PET-MAD-S 1.6 (machine-learned potential) predicts that Cs2KLa3TeSe5 (Cm, No. 8) has a volume of 36 Å³ per atom. WC predicts that CaAl2Bi2 (R-3m, No. 166) has a volume of 30 Å³ per atom. r2SCAN gives Cu2Ga2SeSTe2 (C2, No. 5) a volume of 24 Å³ per atom. PBEsol predicts that La6TeS12 (R-3, No. 148) has a volume of 26 Å³ per atom. BEEF-vdW predicts that RbLiZnF6 (P312, No. 149) has a volume of 17 Å³ per atom. PBEsol predicts that CaAuLi (Imm2, No. 44) (under an applied pressure of 1.5 GPa) has a volume of 21 Å³ per atom. r²SCAN+D3(BJ)-ATM predicts that Cs5CuSb2 (R-3m, No. 166) has a volume of 44 Å³ per atom. r2SCAN gives NaInSnF6 (P312, No. 149) a volume of 18 Å³ per atom. HSE06 predicts that Sr3Fe2O5 (Immm, No. 71) (under an applied pressure of 4 GPa) has a volume of 14 Å³ per atom. MS-B86bl gives Ag2SnSe3 (Imm2, No. 44) a volume of 28 Å³ per atom. r2SCAN predicts that Mg2STe (R3m, No. 160) (under biaxial strain of +3% in the (0001) plane) has a volume of 29 Å³ per atom. HSE06 gives Ta3NbW2C3 (P3m1, No. 156) a volume of 13 Å³ per atom. Experimentally, PdCd (P4/mmm) has a volume of 16.64 Å³/atom (diffraction). r2SCAN predicts that PdCd (Pnma, No. 62) has a volume of 17 Å³ per atom. SevenNet-0+D3(BJ) (machine-learned potential) gives Cs3RbCa4As2Sb2 (I4mm, No. 107) a volume of 38 Å³ per atom. MACE-MPA-0 (machine-learned potential) gives CuAlSn2O6 (R3) a volume of 11 Å³ per atom. r²SCAN+D3(BJ) gives Sc3S4 (I4/mmm, No. 139) (under biaxial strain of +1.6% in the (100) plane) a volume of 20 Å³ per atom. MS1 predicts that Ti2CuAg3 (P-6m2, No. 187) has a volume of 16 Å³ per atom. In the lab, unstrained Ag (Fm-3m) shows a volume of 17.06 Å³/atom (diffraction). r2SCAN predicts that 3C-Ag (+0.8% uniaxial strain parallel to [111]) has a volume of 17 Å³ per atom. AM05 predicts that CoPt2Al4 (R-3m, No. 166) (under biaxial strain of +2.4% in the (0001) plane) has a volume of 15 Å³ per atom. r2SCAN predicts that AlCo2Ga (Fm-3m) has a volume of 11 Å³ per atom. TPSSh gives Cs3K2AgSb2 (R-3m, No. 166) (under biaxial strain of -4.5% in the (0001) plane) a volume of 40 Å³ per atom. r2SCAN gives Mg2Ge (P4/nmm) a volume of 20 Å³ per atom. Experimentally, GaSe (P63/mmc) has a volume of 24.13 Å³/atom (diffraction). r²SCAN+D3(BJ) predicts that 2H β-GaSe has a volume of 25 Å³ per atom. MS1 gives YAlPAs (R3m, No. 160) a volume of 27 Å³ per atom. r²SCAN+rVV10 predicts that MgLaScIn (F-43m, No. 216) has a volume of 26 Å³ per atom. r²SCAN+rVV10 predicts that W3Co (Pm-3n, No. 223) has a volume of 15 Å³ per atom. In experiments on LiGaSe2 (Pna21), the volume is 22.98 Å³/atom (diffraction). SevenNet-l3i5 (machine-learned potential) predicts that LiGaSe2 (P-4m2, No. 115) has a volume of 24 Å³ per atom. r²SCAN+SOC gives TiV2Ga3 (Cmmm) a volume of 14 Å³ per atom. r2SCAN predicts that Sc2InN (C2/m) has a volume of 17 Å³ per atom. PBEsol predicts that Co4HfNbSi4 (Cmmm, No. 65) (+2.4% uniaxial strain parallel to [100]) has a volume of 13 Å³ per atom. LDA gives Lu6Pb3O2 (I4/mmm, No. 139) a volume of 22 Å³ per atom. PET-OMat-S (machine-learned potential) gives InAl2P3 (I-4m2) (+1% uniaxial strain along [001]) a volume of 23 Å³ per atom.